## V₂CSn (P6₃/mmc), on the lattice of V2CGe
LDA results
near-Fermi-level density of states (DOS, window half-width ≈ 0.2 eV): 0.612 states/eV per atom

## CGe₂Si₅ (P3m1)
rSCAN results
near-Fermi-level density of states (DOS, window half-width ≈ 0.2 eV): 0.056 states/eV per atom

## Ni5Sn (Cmmm)
rev-vdW-DF2 results
near-Fermi-level density of states (DOS, window half-width ≈ 0.2 eV): 1.432 states/eV per atom

## AgLaCu (P4/nmm)
optB88-vdW results
near-Fermi-level density of states (DOS, window half-width ≈ 0.2 eV): 0.889 states/eV per atom

## TaCo2Al (Fm-3m), -1.5% biaxial strain in the (001) plane
r2SCAN+rVV10 results
near-Fermi-level density of states (DOS, window half-width ≈ 0.2 eV): 0.205 states/eV per atom
mean Fermi velocity ⟨v_F⟩: 4.826 10⁵ m/s
spin polarisation of the electronic states near the Fermi level: 100 %
largest on-site spin moment: 1.149 Bohr magnetons
E_strain: 6.372 meV atom⁻¹
⟨σ_∥⟩ (tension positive): -5.322 GPa
lab value: unstrained TaCo2Al (Fm-3m): ordered moment = 0.75 μB (for Co)

## 1T-TiTe2 (P-3m1)
SCAN+rVV10 results
near-Fermi-level density of states (DOS, window half-width ≈ 0.2 eV): 0.432 states/eV per atom
mean Fermi velocity ⟨v_F⟩: 4.094 10⁵ m/s

## TaBTe (R-3m)
BEEF-vdW results
near-Fermi-level density of states (DOS, window half-width ≈ 0.2 eV): 0.168 states/eV per atom

## YScCSe (P-3m1)
AM05 results
near-Fermi-level density of states (DOS, window half-width ≈ 0.2 eV): 0.094 states/eV per atom

## Li₃Tl (Fm-3m)
rVV10 results
near-Fermi-level density of states (DOS, window half-width ≈ 0.2 eV): 0.394 states/eV per atom
mean Fermi velocity ⟨v_F⟩: 8.428 10⁵ m/s

## rutile vanadium dioxide (P4₂/mnm), at 5 GPa
LDA results
near-Fermi-level density of states (DOS, window half-width ≈ 0.2 eV): 0.761 states/eV per atom
largest on-site spin moment: 0.000 Bohr magnetons

## W₂RuNi (I4/mmm)
HSE06 results
near-Fermi-level density of states (DOS, window half-width ≈ 0.2 eV): 0.339 states/eV per atom
mean Fermi velocity ⟨v_F⟩: 8.528 10⁵ m/s

## Sc₃MnIn₂ (P4/mmm)
HISS results
near-Fermi-level density of states (DOS, window half-width ≈ 0.2 eV): 0.450 states/eV per atom
spin polarisation of the electronic states near the Fermi level: -25.26 %
largest on-site spin moment: 4.560 Bohr magnetons